When Re5Ga in Cmmm, #65 is calculated with AM05, the volume per atom is 14 Å^3/atom.
We ran PET-OMat-S (machine-learned potential) on ordered ZrTe0.5Se0.5 in Pmc21, #26 and found that its volume per atom is 23 Å^3/atom.
In experiments on C6H16ClN (P31c) at ambient pressure, the volume is 8.60 Å³/atom (120 K, diffraction). When C6H16ClN in P31c, #159 (at 0.5 gigapascals) is calculated with r2SCAN+D3(BJ), the volume per atom is 8 Å^3/atom.
We ran HSE06+D3 on C28H26Ge2 in P-1, #2 and found that its volume per atom is 11 Å^3/atom.
When MgHf3N4 in Pm-3m is calculated with PET-OMat-S (machine-learned potential), the volume per atom is 11 Å^3/atom.
When Li2NiBr5 in Cm (-0.8% biaxial strain in the (010) plane) is calculated with PBEsol, the volume per atom is 24 Å^3/atom.
When In3NP2 in P3m1, #156 (+1.6% equibiaxial strain in (0001)) is calculated with PBEsol, the volume per atom is 22 Å^3/atom.
When HfCSi2O8 in P3, #143 is calculated with MACE-MPA-0 (machine-learned potential), the volume per atom is 15 Å^3/atom.
When IrPt5 in C2/m (at 16 GPa) is calculated with HSE06, the volume per atom is 14 Å^3/atom.
We ran PET-OMat-S (machine-learned potential) on Ga4NAs2P in R3m, #160 and found that its volume per atom is 20 Å^3/atom.
When CsPbI3 (Pnma) is measured, the volume is 44.51 Å³/atom (295 K, diffraction). When CsPbI3 in Cmcm, #63 is calculated with PBEsol, the volume per atom is 44 Å^3/atom.
We ran PBEsol on LaCoZn3 in Pm-3m, #221 (at 15 gigapascals) and found that its volume per atom is 17 Å^3/atom.